Calculated properties

1. Sr2GaSbO6 (I4/m): DFT-PBE theoretical density 6.07 g/cm3, energy above the lowest-energy combination of other phases 29 meV per atom, cohesive energy 4.90 eV per atom [measured: density = 6.22 g/cm³ (tetragonal)]
2. Tc$_{2}$TiBa$_{3}$O$_{9}$ (#38): r2SCAN+U maximum local magnetic moment 1.49 μ_B, μ$_{0M}$ 0.00 T, energy of the lowest non-ferromagnetic order relative to the ferromagnetic state -391 meV per magnetic atom
3. B2 HgLa: DFT-PBE maximum local magnetic moment 0.17 μ_B, μ$_{0M}$ 0.07 T, magnitude of the spin polarisation of the Fermi-level density of states 38 %, energy of the lowest non-ferromagnetic order relative to the ferromagnetic state 9 meV per magnetic atom
4. PbO·2H$_{2}$O (#36): r2SCAN+rVV10 E$_{f}$ -1.05 eV per atom
5. Bi$_{5}$O$_{7}$I (#12): HSE06+D3 volume 18.1 Å³/atom [measured: volume = 18.93 Å³/atom (diffraction)]
6. HfCoLu$_{2}$O$_{6}$ (#14): r2SCAN+U (remark: the magnetic order is undecided) maximum local magnetic moment 2.60 μ_B, μ$_{0M}$ 0.29 T, energy of the lowest non-ferromagnetic order relative to the ferromagnetic state 0.0 meV per magnetic atom
7. VBa$_{2}$Sb$_{2}$ (#72): r2SCAN+rVV10 theoretical density 5.25 g/cm3, cohesive energy 3.89 eV per atom, density of states at the Fermi energy 0.597 per eV per atom
8. Fr2SiS3 (P42/m): r2SCANh net spin moment 0.00 Bohr magnetons per atom
9. Bi$_{2}$Tl$_{4}$Pt$_{3}$ (#140): DFT-r2SCAN B$_{0}$ 75 GPa
10. GeAs$_{2}$Te$_{4}$ (#12): r2SCAN+rVV10 E$_{f}$ -0.01 eV per atom
11. Ca2CoTeO6 (P21/c): r2SCAN+U volume 11.8 Å³/atom
12. Nb$_{2}$LiS$_{4}$ (#164): DFT-r2SCAN volume 17.8 Å³/atom
13. Ca$_{2}$Al$_{2}$B$_{4}$O$_{11}$ (#2): DFT-r2SCAN net spin moment 0.00 Bohr magnetons per atom
14. Mn$_{2}$CaO$_{4}$ (#63): r2SCAN+rVV10 volume 10.4 Å³/atom [measured: Mn2CaO4 (Pbcm): volume = 10.84 Å³/atom (280 K, diffraction)]
15. minrecordite (CaZnC$_{2}$O$_{6}$): r2SCAN+rVV10 E$_{f}$ -2.05 eV per atom
16. Co4O3(PO4)2 (P-1): r2SCAN+U volume 9.8 Å³/atom
17. CdAgZr$_{2}$ (#123): optB86b-vdW volume 20.1 Å³/atom
18. UNi2P2 (I4/mmm): DFT-PBE maximum local magnetic moment 1.73 μ_B, μ$_{0M}$ 0.00 T, magnitude of the spin polarisation of the Fermi-level density of states 0.0 %, energy of the lowest non-ferromagnetic order relative to the ferromagnetic state -11 meV per magnetic atom
19. Al$_{8}$Cr$_{4}$Ca (#139): DFT-r2SCAN theoretical density 3.58 g/cm3, energy above the lowest-energy combination of other phases 6 meV per atom, cohesive energy 3.69 eV per atom, density of states at the Fermi energy 0.23 per eV per atom
20. GePO2F5 (C2): DFT-HSE06 calculated energy band gap 7.37 eV
21. Zr8O (P-3m1): DFT-r2SCAN E$_{f}$ -0.66 eV per atom
22. RbNi4Si2 (R-3m), no spin: DFT-r2SCAN shear elastic modulus 34 GPa, Young modulus 89 GPa
23. thallium(I) perrhenate (TlReO$_{4}$) (#88): r2SCAN, harmonic lowest Γ-point optical phonon frequency (r2SCAN, negative if imaginary) 39 cm^-1, r2SCAN maximum zone-center phonon frequency without the nonanalytic correction 987 cm^-1, softest cell-doubling zone-boundary phonon in r2SCAN (imaginary frequencies given as negative) 23 cm^-1, wavenumber of the largest imaginary mode at the r²SCAN level (written as negative, 0 if absent) 0 cm^-1, max. phonon freq. (r2SCAN) 989 cm^-1, average phonon frequency (r2SCAN) 333 cm^-1
24. Ga(OH)3·H2O (Pc), no spin: r2SCAN+rVV10 E$_{f}$ -1.32 eV per atom
25. Ni$_{3}$Lu$_{2}$Si (#194): DFT-PBE theoretical density 10.17 g/cm3, energy above the lowest-energy combination of other phases 1 meV per atom, cohesive energy 5.19 eV per atom, density of states at the Fermi energy 0.48 per eV per atom
26. AlAuLa (#44): DFT-PBEsol E$_{f}$ -0.75 eV per atom
27. BeFe$_{6}$B$_{2}$ (#140): DFT-r2SCAN net spin moment 1.61 Bohr magnetons per atom
28. Cr$_{3}$OsO$_{8}$H$_{2}$ (#12): DFT-r2SCAN maximum local magnetic moment 2.47 μ_B, μ$_{0M}$ 1.11 T
29. BiSmPo (#129): r2SCAN+rVV10 (remark: 4f moments left out) net spin moment 0.00 Bohr magnetons per atom
30. inverse spinel cobalt ferrite (#91): DFT-HSE06 net spin moment 0.43 Bohr magnetons per atom [measured: CoFe2O4 (inverse spinel, Fd-3m): saturation moment per atom = 0.529 μB (extrapolated to 0 K)]
31. Al3VO6 (Pc): DFT-PBE theoretical density 4.13 g/cm3, energy above the lowest-energy combination of other phases 57 meV per atom, cohesive energy 6.19 eV per atom, density of states at the Fermi energy 0.27 per eV per atom
32. CuPb$_{2}$Li$_{2}$B$_{4}$O$_{10}$ (#15): DFT-r2SCAN volume 12.1 Å³/atom